DFT results

rev-vdW-DF2 run on MgAl2Se4 (R-3m) finished: cell volume per atom = 24.3 Å^3/atom
SevenNet-0 (machine-learned potential) run on ordered PbSe₀.₈Te₀.₂ (R3̄m, No. 166) finished: cell volume per atom = 31.1 Å^3/atom
PBEsol run on La₄Ga₂SiGe₅ (C2, No. 5) finished: cell volume per atom = 22.6 Å^3/atom
PET-OMAD-S (machine-learned potential) run on Sc4CS3 (I4/mmm) finished: cell volume per atom = 16.0 Å^3/atom
PBEsol run on Ir₂RhAl₃ (Cmmm, No. 65), +2% (001) biaxial strain finished: cell volume per atom = 13.6 Å^3/atom
PET-OMat-S (machine-learned potential) run on Ca₂ZnSn (P4/mmm, No. 123) finished: cell volume per atom = 27.0 Å^3/atom
LDA run on D019 Fe₃Ga, +1.6% axial strain in the [0001] direction finished: cell volume per atom = 11.0 Å^3/atom [experiment: unstrained Fe3Ga (Pm-3m): volume 12.45 Å³/atom (diffraction)]
PBEsol run on AgCu₂AsTe₄ (I4̄2m, No. 121) finished: cell volume per atom = 27.2 Å^3/atom
MACE-MPA-0 (machine-learned potential) run on Cd₂HgSTe₂ (Imm2, No. 44) finished: cell volume per atom = 33.2 Å^3/atom
HSE06 run on Al₃BP₃Sb (P3m1, No. 156) finished: cell volume per atom = 20.2 Å^3/atom
PBEsol run on zirconium disilicide (Cmcm, No. 63), -3% axial strain in the [100] direction finished: cell volume per atom = 16.1 Å^3/atom [experiment: unstrained ZrSi2 (Cmcm): volume 16.79 Å³/atom (diffraction)]
HSE06 run on Ag₂HgSiSe₃Te (Cm, No. 8) finished: cell volume per atom = 27.4 Å^3/atom
r2SCAN run on InAl₅N₄As₂ (R3, No. 146) finished: cell volume per atom = 15.8 Å^3/atom
PET-MAD-S 1.6 (machine-learned potential) run on CaGaAlS₄ (P4/nbm, No. 125) finished: cell volume per atom = 22.2 Å^3/atom
r2SCAN run on LiAgGa₂S₄ (I4̄, No. 82) finished: cell volume per atom = 20.8 Å^3/atom
PBEsol run on InAl₂As₃ (I4̄m2, No. 119) finished: cell volume per atom = 24.5 Å^3/atom
r2SCAN+D3(BJ)-ATM run on Ga₃AlPSb₃ (R3m, No. 160) finished: cell volume per atom = 26.5 Å^3/atom
TM run on Hf₃AuCu₂ (P4/mmm, No. 123) finished: cell volume per atom = 17.2 Å^3/atom
MACE-MPA-0 (machine-learned potential) run on Ni2CuIn (P4/mmm) finished: cell volume per atom = 13.4 Å^3/atom
PET-OMat-S (machine-learned potential) run on InGa2BAs4 (Cm) finished: cell volume per atom = 22.4 Å^3/atom
PET-OMAD-S (machine-learned potential) run on Al₂CTe (I4̄2d, No. 122) finished: cell volume per atom = 18.5 Å^3/atom
PBEsol run on PdP2O6 (Pmna) finished: cell volume per atom = 13.7 Å^3/atom [experiment: volume 13.41 Å³/atom (diffraction)]
BEEF-vdW run on Cu3Au-type TiIr₃ finished: cell volume per atom = 14.6 Å^3/atom [experiment: volume 14.36 Å³/atom (diffraction)]
r2SCAN+rVV10+SOC run on ZrW₃S₇Se (P3m1, No. 156) finished: cell volume per atom = 19.3 Å^3/atom